Li3BiF6 (Cc) by DFT-HSE06 => theoretical lowest direct bandgap 7.07 eV
monoclinic NbIBr3 (Cc) by DFT-HSE06 => theoretical lowest direct bandgap 0.98 eV
LiMgAs (R-3m) by DFT-HSE06 => theoretical lowest direct bandgap 2.62 eV
tetragonal BaSnWN4 (I-4) by DFT-HSE06 => theoretical lowest direct bandgap 3.43 eV, density 5.94 g/cm3, formation energy ΔE_cp relative to the most competing phases 132 meV per atom
cubic Ra2AuAs (Fm-3m) by DFT-HSE06 => theoretical lowest direct bandgap 1.21 eV
hexagonal ordered K0.5Na0.5O (P6_3/mmc) by DFT-HSE06 => theoretical lowest direct bandgap 3.57 eV, density 2.52 g/cm3
rhombohedral KBi(SeO4)2 (R-3) by DFT-HSE06 => theoretical lowest direct bandgap 4.88 eV
Pb(OH)2 (Cmc21) by DFT-HSE06 => theoretical lowest direct bandgap 4.54 eV
monoclinic Cs2CrO3S (C2/m) by DFT-PBE => theoretical lowest direct bandgap 2.08 eV
tetragonal RbTaN2 (I-42d) by DFT-HSE06 => theoretical lowest direct bandgap 3.47 eV [experiment: RbTaN2 (Pbca): band gap = 2.5 eV (powder, diffuse reflectance)]
triclinic BaSiB2O6 (P1) by DFT-r2SCAN => theoretical lowest direct bandgap 6.60 eV
trigonal NaLiGeF6 (P312) by r2SCANh => theoretical lowest direct bandgap 8.78 eV, density 3.40 g/cm3, formation energy ΔE_cp relative to the most competing phases -1 meV per atom
Sb2O3 (P21/c) by DFT-HSE06 => theoretical lowest direct bandgap 3.67 eV [experiment: Sb2O3 (orthorhombic, Pccn): optical gap = 3.3 eV]
RbLu2F7 (Imma) by DFT-HSE06 => theoretical lowest direct bandgap 6.91 eV
cubic ZnCoFe4O8 (F-43m) by r2SCAN+U => theoretical lowest direct bandgap 1.94 eV
Mg2PoTe (I-42d) by HSEsol => theoretical lowest direct bandgap 2.46 eV, density 4.62 g/cm3, formation energy ΔE_cp relative to the most competing phases 4 meV per atom